Simulation summary

compound & space group & functional & shear modulus [GPa] & Young's modulus [GPa] & lab value \\
\hline
CsInB2N2 & P-6m2 & r2SCAN+rVV10 & 26 & 66 & - \\
tetragonal lanthanum sulfide chloride & P4/nmm & r2SCAN & 17 & 46 & - \\
hexagonal Nb$_3$P$_2$N$_2$ & P-6m2 & r2SCAN & 127 & 322 & - \\
orthorhombic Nd$_4$Ni$_4$In & Immm & r2SCAN & 22 & 61 & - \\
Sc3Zr6GaGe7Te & Pmmn & r2SCAN+rVV10 & 60 & 150 & - \\
trigonal BiGeTe$_2$ & P-3m1 & r2SCAN+rVV10 & 14 & 36 & - \\
KTi9NbGa26O5 & I4mm & r2SCAN & 82 & 201 & - \\
Li3VO4 & Pmn21 & r2SCAN+U & 36 & 93 & - \\
cubic dysprosium titanate & Fd-3m & r2SCAN & 113 & 287 & - \\
orthorhombic Ca$_4$Cu$_3$Ga & Amm2 & r2SCAN & 19 & 49 & - \\
Na2SrMg(PO4)2 & C2/c & r2SCAN & 57 & 141 & - \\
TaNbS3 & P6322 & r2SCAN & 75 & 183 & - \\
trigonal zinc selenide & P-3m1 & r2SCAN+rVV10 & 14 & 36 & ZnSe (F-43m): shear modulus = 28.9 GPa (polycrystal, ultrasonic pulse-echo overlap), Young's modulus = 70 GPa (polycrystal, CVD) \\
rhombohedral tricalcium phosphate & R-3 & r2SCAN & 50 & 130 & Ca3(PO4)2 (hexagonal, R3c): Young's modulus = 100 GPa (ceramic) \\
tetragonal PtTi$_2$O$_6$ & P4$_2$/mnm & r2SCAN & 98 & 258 & - \\
tetragonal Rb$_3$AuIn$_8$ & I-4m2 & r2SCAN+rVV10 & 14 & 37 & - \\
rhombohedral Ag$_6$PtF$_{12}$ & R-3 & r2SCAN & 10 & 30 & - \\
monoclinic Ag$_2$MgSiO$_4$ & Pc & r2SCAN+rVV10 & 24 & 67 & - \\
cubic Zn$_3$Al$_2$Sn$_3$As$_8$ & I-43m & r2SCAN+rVV10 & 36 & 92 & - \\
LiScIr4Si4 & P4/mmm & PBEsol & 72 & 190 & - \\
orthorhombic Y$_{12}$Si$_{24}$N$_{43}$ & Cmm2 & r2SCAN & 94 & 231 & - \\
cubic Sc$_7$Co$_{12}$Ni$_5$ & P-43m & r2SCAN & 38 & 104 & - \\
orthorhombic B$_3$AsP$_2$ & Cmc2$_1$ & r2SCAN+rVV10 & 162 & 365 & - \\
TlAcTe2 & R-3m & r2SCAN+rVV10 & 17 & 43 & - \\
hexagonal potassium diselenide & P-62m & r2SCAN+rVV10 & 10 & 25 & - \\
monoclinic InAlCl$_4$ & P2$_1$/c & r2SCAN & 4 & 10 & - \\
tetragonal KLa$_2$Au$_4$ & I4/mmm & r2SCAN & 15 & 38 & - \\
triclinic Sn$_2$Nb$_5$O$_{12}$ & P-1 & r2SCAN & 33 & 79 & - \\
tetragonal Pr$_2$Y$_3$Pt$_2$Bi & I-42m & r2SCAN & 20 & 55 & - \\
LiAgZn2Si2O6(OH)2 & P1 & r2SCAN+D4 & 25 & 69 & - \\
cubic ThScCu$_4$ & F-43m & r2SCAN & 43 & 114 & - \\
rhombohedral Li$_3$Y$_4$AgSe$_2$S$_6$ & R-3m & r2SCAN & 27 & 69 & - \\